Calculated properties

[DFT (PBEsol)] cubic perovskite cesium lead iodide: V/N = 49.0 A^3/atom [lab value: CsPbI3 (Pnma): volume = 44.39 Å³/atom (293 K, diffraction)]
[DFT (PBEsol)] Mn3ZnO4 (R-3m): V/N = 10.2 A^3/atom
[revPBE] Rb3Lu2P3 (R-3m): V/N = 42.5 A^3/atom
[PET-OMat-S (machine-learned potential)] CsCl-type CoFe, +1% uniaxial strain parallel to [111]: V/N = 11.5 A^3/atom [lab value: unstrained CoFe (Pm-3m): volume = 11.66 Å³/atom (diffraction)]
[DFT (PBEsol)] HfSnGe2O8 (I-4): V/N = 10.3 A^3/atom
[DFT (PBE)] WRuSi (F-43m): V/N = 16.5 A^3/atom
[DFT-LDA] InGa2Al2N5 (Cm): V/N = 11.5 A^3/atom
[PET-OMat-S (machine-learned potential)] PtNi3Al4 (P4/mmm), (100)-plane biaxial strain: +2%: V/N = 12.9 A^3/atom
[DFT (PBEsol)] rutile tin dioxide: V/N = 12.1 A^3/atom [lab value: volume = 11.91 Å³/atom (diffraction)]
[SevenNet-0 (machine-learned potential)] VO2 (vanadium dioxide) (I4/mmm), +2% uniaxial strain parallel to [001]: V/N = 24.8 A^3/atom [lab value: unstrained VO2 (P21/c): volume = 9.79 Å³/atom (diffraction)]
[r2SCAN meta-GGA] InGa2AlSb4 (R3m), -3% uniaxial strain parallel to [0001]: V/N = 30.0 A^3/atom
[DFT-LDA] Sc3AlN4 (Pmmm): V/N = 10.3 A^3/atom
[DFT (PBEsol)] Ge3Sn (P2_1/m), (001)-plane biaxial strain: +0.8%: V/N = 25.9 A^3/atom
[DFT (PBE)] TaWCo6 (P-6m2), ↑↓↑↓ spin stacking of (0001) planes: V/N = 11.8 A^3/atom
[DFT (PBE)] Ca4Nb2O9 (P-3m1): V/N = 14.5 A^3/atom
[DFT (PBE)] In2CdO4 (I4/mmm), at 4 GPa: V/N = 13.2 A^3/atom [lab value: In2CdO4 (Fd-3m) at ambient pressure: volume = 13.75 Å³/atom (diffraction)]
[PET-OMat-S (machine-learned potential)] Mn2FeTe3 (R32), (0001)-plane biaxial strain: -1.5%: V/N = 21.5 A^3/atom
[r2SCAN meta-GGA] hexagonal Laves phase TaCr2, at 20 GPa: V/N = 12.8 A^3/atom [lab value: TaCr2 (P63/mmc) at ambient pressure: volume = 14.11 Å³/atom (diffraction)]
[DFT (PBEsol)] GeTi3O8 (P3): V/N = 23.2 A^3/atom
[PBEsol+D3(BJ)] CuAlSSe (R3m), -2.25% biaxial strain in the (11-20) plane: V/N = 18.8 A^3/atom
[DFT-LDA] 2H-tungsten diselenide (P6_3/mmc): V/N = 19.5 A^3/atom [lab value: volume = 20.15 Å³/atom (diffraction)]
[PBE+U] Li2CaV2O7 (Cmcm): V/N = 10.4 A^3/atom
[PET-OMAD-S (machine-learned potential)] Pb2AsTaO6 (Amm2), -1% uniaxial strain parallel to [001]: V/N = 14.4 A^3/atom
[CHGNet 0.3.0+D3(BJ) (machine-learned potential)] LiBiV4O12 (P-1), at 7.5 GPa: V/N = 10.8 A^3/atom
[rigid-ion Morse (force field)] Mg3ZnO4 (R-3m), -0.5% uniaxial strain parallel to [0001]: V/N = 9.4 A^3/atom
[r²SCAN+D3(BJ)-ATM] Ba3Hf2Te7 (I4/mmm): V/N = 36.8 A^3/atom
[optB88-vdW] Bi2S3 (bismuth sulfide) (R-3m): V/N = 26.5 A^3/atom [lab value: Bi2S3 (Pnma): volume = 25.36 Å³/atom (diffraction)]
[DFT (PBE)] Co2PdSi6 (P-3m1): V/N = 13.9 A^3/atom
[MACE-MPA-0 (machine-learned potential)] BaAl2PbO6 (R32): V/N = 11.7 A^3/atom
[DFT (PBE)] tetragonal spinel manganese(II,III) oxide, -1.5% uniaxial strain parallel to [001] (remark: not the ground state): V/N = 11.6 A^3/atom [lab value: unstrained Mn3O4 (I41/amd): volume = 11.21 Å³/atom (diffraction)]
[r2SCAN meta-GGA] TaNb3N4 (C2/m): V/N = 10.8 A^3/atom
[DFT (PBEsol)] cubic hafnium pyrovanadate (Pa-3), (111)-plane biaxial strain: +0.8%: V/N = 17.6 A^3/atom [lab value: unstrained HfV2O7 (Pa-3): volume = 16.77 Å³/atom (diffraction)]